DFT results

NaScIn2Cl6 in R3 by HISS → theoretical largest Eg near the Fermi energy 4.615 eV, theoretical HOMO-LUMO energy gap ΔEHL 4.615 eV
cubic IrBaNaH6 in F-43m, neutral antisite Na on the Ir sublattice (Na_Ir), 72-atom cell by HSE06 hybrid DFT → theoretical largest Eg near the Fermi energy 3.066 eV, theoretical HOMO-LUMO energy gap ΔEHL 0.625 eV, total magnetic moment per cell 2 μ_B, largest local magnetic moment (spin contribution) 0.242 μ_B
orthorhombic SnClI in Pnma, neutral missing Sn atom (v_Sn), 24-atom cell by r2SCAN+rVV10 → theoretical largest Eg near the Fermi energy 1.337 eV, theoretical HOMO-LUMO energy gap ΔEHL 1.220 eV
1T-titanium(IV) sulfide in P-3m1, Ce-on-Ti substitution (Ce_Ti), 1 in 9 by HSE06+D3(BJ) → theoretical largest Eg near the Fermi energy 0.773 eV, theoretical HOMO-LUMO energy gap ΔEHL 0.773 eV; vs lab value: undoped TiS2 (1T, P-3m1): band gap = 0.17 eV
gamma-Si3N4 in Fd-3m by CAM-B3LYP+SOC → theoretical largest Eg near the Fermi energy 8.086 eV, theoretical HOMO-LUMO energy gap ΔEHL 8.086 eV; vs lab value: band gap = 4.8 eV (c (cubic))
trigonal silicon phosphide (SiP) in P-3m1, Ge-on-Si substitution (Ge_Si), 1 in 18 by rev-vdW-DF2 → theoretical largest Eg near the Fermi energy 0.442 eV, theoretical HOMO-LUMO energy gap ΔEHL 0.442 eV; vs lab value: undoped SiP (Cmc21): band gap = 1.71 eV
pyrochlore calcium pyrotantalate, P-on-O substitution (P_O) (next to 2 Ta), 1 in 28 by r2SCAN+D3(BJ)-ATM (remark: doubtful) → theoretical largest Eg near the Fermi energy 0.956 eV
delafossite CuLaO2 in R-3m, Li-on-Cu substitution (Li_Cu), 1 in 8 by r2SCAN meta-GGA → theoretical largest Eg near the Fermi energy 2.810 eV, theoretical HOMO-LUMO energy gap ΔEHL 2.810 eV
γ-Y2Si2O7 in P21/c, S substituting for O (site 3 of 4), 7.14% S by HSE06 hybrid DFT → theoretical largest Eg near the Fermi energy 5.960 eV, theoretical HOMO-LUMO energy gap ΔEHL 5.960 eV
HgP2 in Pna21, Cd substituting for Hg, 25% Cd by WC → theoretical largest Eg near the Fermi energy 1.161 eV, theoretical HOMO-LUMO energy gap ΔEHL 1.161 eV
monoclinic SnPbLi2S2Se2 in C2, neutral missing S atom (v_S), 32-atom cell by HSE06 hybrid DFT → theoretical largest Eg near the Fermi energy 2.306 eV, theoretical HOMO-LUMO energy gap ΔEHL 2.306 eV
orthorhombic AlIn3As3Sb in Pmm2, neutral missing Sb atom (v_Sb), 32-atom cell by HSE06 hybrid DFT → theoretical largest Eg near the Fermi energy 1.143 eV, theoretical HOMO-LUMO energy gap ΔEHL 0.000 eV
monoclinic ThBaP2O8 in C2/c, Sn-on-P substitution (Sn_P), 1 in 8 by DFT-LDA → theoretical largest Eg near the Fermi energy 4.047 eV, theoretical HOMO-LUMO energy gap ΔEHL 0.134 eV
trigonal AlInScN3 in P3m1, neutral antisite Sc on the In sublattice (Sc_In) (site 1 of 2), 36-atom cell by DFT-LDA → theoretical largest Eg near the Fermi energy 1.465 eV, theoretical HOMO-LUMO energy gap ΔEHL 1.465 eV
trigonal Zn4STe3 in P3m1, Sb-on-Te substitution (Sb_Te) (site 2 of 3), 1 in 12 by HSE06 hybrid DFT (remark: doubtful) → theoretical largest Eg near the Fermi energy 1.040 eV
orthorhombic lead(II,IV) oxide (Pb3O4) in Pbam by HSE06 hybrid DFT → theoretical largest Eg near the Fermi energy 2.041 eV, theoretical HOMO-LUMO energy gap ΔEHL 2.041 eV; vs lab value: Pb3O4 (P42/mbc): band gap = 2.1 eV (powder, optical)
In3Ga3Al2P8 in P-4, neutral Al vacancy (site 2 of 2), 32-atom cell by r2SCAN meta-GGA → theoretical largest Eg near the Fermi energy 1.604 eV, theoretical HOMO-LUMO energy gap ΔEHL 0.000 eV
trigonal MgCa2O3 in P-3m1, P-on-O substitution (P_O) (next to 3 Ca and 3 Mg), 1 in 12 by HSE06 hybrid DFT → theoretical largest Eg near the Fermi energy 2.469 eV, theoretical HOMO-LUMO energy gap ΔEHL 1.062 eV, total magnetic moment per cell 1 μ_B, largest local magnetic moment (spin contribution) 0.445 μ_B
triclinic Te2O3F2 in P-1 by HISS → theoretical largest Eg near the Fermi energy 5.455 eV, theoretical HOMO-LUMO energy gap ΔEHL 5.455 eV
Ba2NCl in R-3m, O substituting for Cl, 25% O by r2SCAN meta-GGA → theoretical largest Eg near the Fermi energy 0.814 eV, theoretical HOMO-LUMO energy gap ΔEHL 0.448 eV
orthorhombic tantala (Ta2O5) in Pmmn, Si-on-O substitution (Si_O) (site 1 of 3), 10% Si by HSE06 hybrid DFT → theoretical largest Eg near the Fermi energy 0.520 eV, theoretical HOMO-LUMO energy gap ΔEHL 0.000 eV; vs lab value: Ta2O5 (phase not stated): band gap = 4.0 eV (n-type)
triclinic MoLi4O5 in P-1, P-on-O substitution (P_O) (site 2 of 5), 1 in 20 by DD-PBE0 (remark: doubtful) → theoretical largest Eg near the Fermi energy 2.210 eV
rhombohedral PbIn2Br6 in R3 by HSE06 hybrid DFT → theoretical largest Eg near the Fermi energy 2.785 eV, theoretical HOMO-LUMO energy gap ΔEHL 2.785 eV
Ba3SiO5 in I4/mcm, Lu substituting for Ba (8-fold site), 1 in 12 by HSE06 hybrid DFT → theoretical largest Eg near the Fermi energy 3.101 eV, theoretical HOMO-LUMO energy gap ΔEHL 1.154 eV, total magnetic moment per cell 1 μ_B, largest local magnetic moment (spin contribution) 0.247 μ_B
triclinic Sn2Zn2Ag4S2Te5I in P1, far pair by HSE06 hybrid DFT (remark: doubtful) → theoretical largest Eg near the Fermi energy 0.502 eV
CsSiTe3 in Cc, neutral Te vacancy (site 4 of 6), 40-atom cell by HSE06 hybrid DFT → theoretical largest Eg near the Fermi energy 1.751 eV, theoretical HOMO-LUMO energy gap ΔEHL 1.751 eV
tetragonal Zn2CdSTe2 in I-4m2, neutral antisite Cd on the Zn sublattice (Cd_Zn), 30-atom cell by DFT (PBEsol) → theoretical largest Eg near the Fermi energy 0.757 eV, theoretical HOMO-LUMO energy gap ΔEHL 0.757 eV
ZrSSe in Pmn21 by rVV10 → theoretical largest Eg near the Fermi energy 0.655 eV, theoretical HOMO-LUMO energy gap ΔEHL 0.655 eV; vs lab value: ZrSSe (alloy, P-3m1): band gap = 1.32 eV (optical absorption)
cubic TiCu3LiTe4 in P-43m, Bi-on-Te substitution (Bi_Te), 1 in 16 by vdW-DF3-opt1 → theoretical largest Eg near the Fermi energy 0.781 eV, theoretical HOMO-LUMO energy gap ΔEHL 0.000 eV; vs lab value: undoped TiCu3LiTe4 (P-43m): band gap = 1.34 eV (powder, diffuse reflectance)
Cu2Al2S3Se in C2, Co substituting for Cu, 1 in 8 by HSE06 hybrid DFT → theoretical largest Eg near the Fermi energy 1.986 eV, theoretical HOMO-LUMO energy gap ΔEHL 1.986 eV, total magnetic moment per cell 2 μ_B, largest local magnetic moment (spin contribution) 1.862 μ_B
monoclinic Al5In2As4Sb3 in Cm by HSE06 hybrid DFT → theoretical largest Eg near the Fermi energy 0.304 eV, theoretical HOMO-LUMO energy gap ΔEHL 0.304 eV
tetragonal Hg2SSe in I-42d, neutral missing Hg atom (v_Hg), 32-atom cell by HSE06 hybrid DFT → theoretical largest Eg near the Fermi energy 0.428 eV, theoretical HOMO-LUMO energy gap ΔEHL 0.000 eV